DFT (PBE) run on hexagonal Na₆MgO₄ (No. 186), neutral Va_O defect (6-fold site), supercell of 44 atoms finished: largest shift of a host atom = 0.184 Å
HSE06@PBE run on trigonal BaCd₂P₂ (No. 164), As_P defect, substituted fraction x = 1/12 finished: calculated widest gap near the Fermi level = 1.452 eV, calculated gap between filled and empty levels = 1.452 eV; vs measured: undoped BaCd2P2 (P-3m1): band gap 1.46 eV (powder, photoluminescence)
rVV10 run on monoclinic NbWTe₄ (No. 8) finished: mean spacing of the layers = 6.967 Å
DFT (PBE) run on chalcopyrite MgSiN2 (I-42d), (110) surface, 9.8 Å film finished: electron affinity = 2.74 eV
MS2 run on tetragonal SrLaCuO₄ (No. 107) finished: density of states within about 0.4 eV of the Fermi level = 0.239 states/eV per atom
DFT (PBE) run on TaN, (101̄0)-cut slab, t ≈ 8 Å, outermost Ta atoms replaced with W finished: work function = 4.50 eV
r²SCAN+D3(BJ)-ATM run on monoclinic GeSnO₄(001) (No. 14), t_film = 10.3 Å finished: electron affinity = 5.96 eV
EAM (force field) run on hcp Au(0001) (No. 194), t_film = 9.6 Å finished: surface energy = 1.19 J/m²; vs measured: Au (fcc, Fm-3m): mean surface energy 1.4 J/m²
PBE+D3 run on monoclinic GeSi₃O₈ (No. 5), neutral Fᵢ defect, 24 atoms per supercell, pure elements as reference (remark: doubtful: it includes the strain energy of another functional's geometry) finished: formation energy = 0.10 eV
PBE+D3(BJ) run on hexagonal WS₂ (No. 194), two-dimensional structure, 2 monolayers finished: electron affinity = 3.91 eV; vs measured: WS2 (R3m): electron affinity 3.62 eV (film, 1 layer, inverse photoemission with UPS)
DFT (PBEsol) run on monoclinic Si₂GeN₄(010) (No. 11), t_film = 7.5 Å finished: electron affinity = 5.11 eV
LAK run on AlCl₃, Ge_Al defect in a sheet, 25% Ge doping finished: ionization energy = 6.49 eV
PBE+D3(BJ) run on Bi₂BrCl₅, two-dimensional structure (remark: doubtful) finished: electron affinity = 4.17 eV
SevenNet-l3i5 (machine-learned potential) run on trigonal TaSeS (No. 156) (remark: doubtful: it includes the strain energy of another functional's geometry) finished: energy of mixing from TaSe2 and TaS2 in the P-3m1 structure = 0.999 meV/atom
hybrid DFT (HSE06) run on α-CuInSe₂(110), t_film = 6.1 Å finished: calculated smallest direct gap = 1.890 eV; vs measured: bulk CuInSe2 (chalcopyrite, I-42d): band gap 1.0 eV (298 K)
DFT (PBE) run on orthorhombic HfPdSi(001) (No. 62), t_film = 15.0 Å finished: calculated band gap = 0.00 eV
DFT (r2SCAN) run on trigonal GaAlN₂(112̄0) (No. 156), t_film = 7.9 Å finished: ionization energy = 5.86 eV
DFT (PBEsol) run on vacancy-ordered double perovskite Cs₂SnCl₆(110), t_film = 7.3 Å finished: surface energy = 0.09 J/m²
DFT (PBE) run on cubic LiCrRu₂ (No. 225) finished: lattice constant a = 5.826 Å
DFT (r2SCAN) run on rhombohedral RuIr₂NiAl₄(101̄0) (No. 166), t_film = 6.0 Å finished: work function = 4.63 eV
DFT (PBE) run on rhombohedral Sc₃InGa₂Al₂O₁₂ (No. 146) finished: energy of mixing from In2GaAlO6 and Sc2GaAlO6 in the R3 structure = 1.347 meV/atom
PET-OMAD-S (machine-learned potential) run on NiB (Cmcm) finished: volume = 7.9 Å³ per atom; vs measured: volume 8.02 Å³/atom (diffraction)
DFT (PBEsol) run on tetragonal HfTiO₄(100) (No. 119), t_film = 7.8 Å finished: mean distance to the nearest neighbour = 1.899 Å, distance between the film's outermost nuclei = 6.600 Å, shortest distance between two atoms = 1.755 Å
DFT (r2SCAN) run on cubic Ni₂Si(110) (No. 225), t_film = 9.4 Å (remark: doubtful: it includes the strain energy of another functional's geometry) finished: surface energy = 1.75 J/m²
DFT (LDA) run on trigonal CdMg₃Zn₂Se₆ (No. 156) finished: electron effective mass = 0.12 electron masses
MACE-MPA-0+D3(BJ) (machine-learned potential) run on 1T-SnSe₂, two-dimensional structure, 3 monolayers finished: cleavage energy = 0.39 J/m²
DFT (PBEsol) run on tetragonal BaPbTi₂O₆ (No. 107) (remark: doubtful) finished: electron effective mass = 0.68 electron masses
optB88-vdW run on hexagonal ReB2 (P63/mmc), Mo substituting for Re, 25% Mo finished: density of states within about 0.4 eV of the Fermi level = 0.277 states/eV per atom
vdW-DF-C09 run on monoclinic Ni₃Ga₄ (No. 12) finished: formation energy = -0.26 eV per atom
DFT (PBEsol) run on monoclinic TiNbAl₆ (No. 12), neutral Hᵢ defect, supercell of 24 atoms finished: largest shift of a host atom = 0.083 Å
DFT (LDA) run on tetragonal Cd(001) (No. 139), t_film = 7.2 Å finished: density of states within about 0.2 eV of the Fermi level = 0.406 states/eV per atom
r²SCAN+rVV10 run on rhombohedral ScInO₃(0001) (No. 148), t_film = 4.7 Å finished: surface energy = 1.62 J/m²